Calculated properties

Crystal  Symmetry  Case  Theory  Cell volume per atom [Å³ per atom]  expt.
double perovskite OsNaBa2O6  -  -  r2SCAN  14.2  volume = 14.23 Å³/atom (diffraction)
CoFeB  No. 8  -0.8% uniaxial strain along [010]  PET-OMat-S (machine-learned potential)  8.8  -